| Crystal | Space group | Case | Theory | Volume [Å³/atom] | experiment |
|---|---|---|---|---|---|
| Nb2CO | R-3m | under uniaxial strain of +1% in the [1-100] direction | GGA-PBEsol | 11.2 | - |
| ScInN2 | I4_1/amd | - | GGA-PBEsol | 11.9 | - |
| NiCoSi4 | P4/mmm | - | PET-OMat-S (machine-learned potential) | 12.9 | - |
| 8H-carborundum | - | +0.8% isotropic strain within the (10-10) plane | PET-OMAD-S (machine-learned potential) | 10.5 | unstrained SiC (8-layer polytype, P63mc): volume = 10.34 Å³/atom (diffraction) |
| dihafnium sulfide | P6_3/mmc | +1.5% isotropic strain within the (11-20) plane | GGA-PBE | 19.8 | - |
| In6PAs3Sb2 | P3m1 | -1.2% isotropic strain within the (0001) plane | r²SCAN | 24.0 | - |
| hexagonal molybdenum monophosphide | - | -0.75% isotropic strain within the (0001) plane | GGA-PBE | 14.4 | unstrained MoP (P-6m2): volume = 14.35 Å³/atom (diffraction) |
| TiSiO4 | Pmma | +0.75% biaxial strain in the (001) plane | vdW-DF-cx | 20.8 | - |